{"formula": "NiCuAl3", "sg": "P3m1", "xc": "PBE", "volume [Å³ per atom]": 14.4}
{"formula": "ordered Ge2.5Sn0.5N4", "sg": "Pm", "case": "(100) biaxial strain, ε = +0.5%", "xc": "PET-OMat-S (machine-learned potential)", "volume [Å³ per atom]": 13.5}
{"formula": "HgZn5Te6", "sg": "Pm", "xc": "r2SCAN", "volume [Å³ per atom]": 29.6}
{"formula": "ordered Sc0.75Al0.25N", "sg": "P-6m2", "xc": "PET-OMat-S (machine-learned potential)", "volume [Å³ per atom]": 12.8}
{"formula": "IrCo3Si8", "sg": "R-3m", "case": "P = 4 GPa", "xc": "r2SCAN", "volume [Å³ per atom]": 12.9}
{"formula": "BaFCl", "sg": "F-43m", "case": "P = 4 GPa", "expt.": "BaFCl (P4/nmm) at ambient pressure: volume 23.56 Å³/atom (diffraction)", "xc": "PBE+D3", "volume [Å³ per atom]": 25.1}
{"formula": "W4N3", "sg": "I4/mmm", "xc": "PBEsol", "volume [Å³ per atom]": 10.9}
{"formula": "TiBiSc2O6", "sg": "R3", "xc": "CHGNet 0.3.0 (machine-learned potential)", "volume [Å³ per atom]": 12.7}